DFT-r2SCAN run on Al2Cu, film with its surfaces parallel to the (101) planes, thickness of about 10 Å, with substitution of the outermost Cu by Ir (remark: doubtful) finished: DOS within ~0.2 eV of E_F = 0.328 states/eV per atom
DFT-PBEsol run on NaCl-type hafnium(IV) carbide, (110) surface plane, 8.1 Å thin film finished: DOS within ~0.2 eV of E_F = 0.420 states/eV per atom
optB88-vdW run on Sn4S7Se in Pm, no. 6 finished: hole conductivity effective mass (directional harmonic mean) = 0.735 mₑ
HSE06@PBE run on rocksalt magnesium monosulfide, (110) surface plane, 9.2 Å thin film finished: electron affinity χ = 3.2 eV
PET-MAD-S 1.6 (machine-learned potential) run on LiCu3 in I4/mmm, no. 139 finished: volume per atom = 12 Å³ per atom
DFT-PBEsol run on Zn4S3Se in Pm, Cl substituting for S (site 3 of 3), 16.7% Cl finished: lattice parameter a = 6.325 Å, lattice parameter b = 3.877 Å, lattice constant c = 6.741 Å, average bond length at the dopant site (4 nearest neighbors) = 2.541 Å, lattice volume change on a per-atom basis = 3.571 %
DFT-PBE run on SnGe4Si in P3m1, no. 156 finished: volume per atom = 25 Å³ per atom
DFT (LDA) run on MnPtSb in F-43m, no. 216, (110) surface plane, 11.0 Å thin film finished: E_surf = 1.4 J/m^2
MACE-MPA-0+D3(BJ) (machine-learned potential) run on 2H-MoS2 in P63/mmc, neutral Mo vacancy, 24-atom cell, Mo-rich finished: defect formation energy = 5.7 eV
r2SCAN0+D4 run on In2GaAl2P5 in R3m, no. 160, (11-20) surface plane, 4.0 Å thin film finished: electron affinity χ = 3.1 eV
DFT-PBEsol run on anatase TiO2 in I41/amd finished: volume per atom = 11 Å³ per atom [expt.: volume = 11.35 Å³/atom (298 K, diffraction)]
DFT-PBE run on calcium dicarbide (CaC2) in Cmcm, no. 63, (001) surface plane, 4.8 Å thin film finished: E_surf = 1.4 J/m^2
SCAN run on TiCu6Ni in Pmm2, no. 25 finished: DOS within ~0.4 eV of E_F = 0.644 states/eV per atom
DFT-PBE run on HfTiN in Cmmm, no. 65, (010) surface plane, 3.7 Å thin film (remark: doubtful: it includes the strain energy of another functional's geometry) finished: E_surf = 2.5 J/m^2
DFT-PBE run on O3-NaTiO2 in R-3m, no. 166 finished: lattice parameter a = 3.009 Å, lattice constant c = 16.57 Å [expt.: a = 3.045, c = 16.262 Å (295 K, powder diffraction)]
PET-MAD-S 1.6 (machine-learned potential) run on Ge3SnSi2N8 in P1, no. 1 finished: formation enthalpy = -0.4 eV/atom
PET-OMat-S (machine-learned potential) run on Si2CGe in Pmn2_1, no. 31, (100) surface plane, 6.7 Å thin film finished: E_surf = 0.7 J/m^2
DFT (LDA) run on magnesium metagermanate ilmenite, (11-20) surface plane, 7.4 Å thin film finished: ionization energy = 7.2 eV
SevenNet-0+D3(BJ) (machine-learned potential) run on zincblende magnesium selenide finished: volume per atom = 26 Å³ per atom
DFT-PBEsol run on elemental lithium (Li), film with its surfaces parallel to the (11-20) planes, thickness of about 8 Å, with substitution of the outermost Li by Ag finished: DOS within ~0.2 eV of E_F = 0.338 states/eV per atom
DFT-r2SCAN run on PbGeS2, two-dimensional structure (remark: doubtful: the cell and its end members may not have kept one structure) finished: ΔE_mix vs. isostructural 2D PbS and 2D GeS = 24.55 meV atom⁻¹
DFT-PBE run on Ga3PAsSb in P3m1, (11-20) surface, 8.1 Å film finished: calculated minimum direct band gap = 1.257 eV
r2SCAN+D3(BJ) run on Ga2TeSe in Cm, no. 8, Sb replacing Te (Sb_Te) (site 2 of 3), substituted fraction x = 1/9 (remark: doubtful) finished: M_tot per cell = 0.500 μ_B, highest spin magnetic moment among all atomic sites = 0.106 μ_B
PET-OMAD-S (machine-learned potential) run on AlBN2 in P3m1, (11-20) surface, 7.2 Å film finished: E_surf = 1.1 J/m^2